Li2C6H4O8S2·2H2O (P-1): theory against experiment

Volume. Calculations give 9.59 Å³/atom with r²SCAN+rVV10. In the lab it is 10.08 Å³/atom (295 K, diffraction).